Au₃NbSe₄ [#215] by PBE+D3(BJ)-ATM → bulk modulus B_0 34 GPa
Pb2O3 [Cmcm] by PBEsol → lattice constant a 3.351 Å, unit cell dimension b 11.08 Å, unit-cell parameter c 8.158 Å, density 10.14 g cm⁻³, mean NN distance 2.246 Å, shortest center-to-vertex distance in the Pb coordination polyhedron 2.210 Å [measured: Pb2O3 (P21/c): density = 10.05 g/cm³ (298 K)]
LiCuHBr [P3m1] by optB88-vdW → m_h* (harmonic average over directions) 0.695 m₀
Al₃Sb₂Bi [#119] by optB88-vdW → volume per atom 31.6 Å³/atom
zinc-blende CdS [F-43m] by PBEsol (remark: without LO-TO splitting) → highest-frequency Γ mode without LO–TO splitting 232 1/cm [measured: CdS (F-43m): highest zone-centre phonon = 246 cm⁻¹ (film, 4.1 nm, 100 K, in situ resonant Raman)]
FeNiO2 [C2/m], +2% biaxial strain in the (100) plane by PBE → volume per atom 9.7 Å³/atom
YCl3 [P63/m], at 3 GPa by r2SCAN → lattice constant a 7.180 Å, unit-cell parameter c 4.013 Å, density 3.619 g cm⁻³, mean NN distance 2.769 Å, shortest center-to-vertex distance in the Y coordination polyhedron 2.769 Å, maximum first-shell Y–neighbour separation r_max 2.852 Å [measured: YCl3 (monoclinic, C2/m) at ambient pressure: density = 2.61 g/cm³ (298 K, X-ray density)]
Mn6InZnN2 [P4/mmm], on the lattice of Mn6AgZnN2 by LDA → electronic density of states near the Fermi level (within about 0.2 eV) 0.937 states/eV per atom, spin polarisation near the Fermi level -13.79 %
Mg₃CdZn₂S₆ [#156], on the lattice of Mg3CdZn2Se6 by revPBE → m_h* (harmonic average over directions) 0.652 m₀
Ti5Sn3 [P63/mcm], +2.4% biaxial strain in the (0001) plane by PBE → volume per atom 20.0 Å³/atom [measured: unstrained Ti5Sn3 (P63/mcm): volume = 19.13 Å³/atom (diffraction)]
HfSiC₂ [#25] by PET-OMAD-S (machine-learned potential) → volume per atom 12.2 Å³/atom
Pb2BiTaO6 [Amm2] by SevenNet-0 (machine-learned potential) → volume per atom 17.7 Å³/atom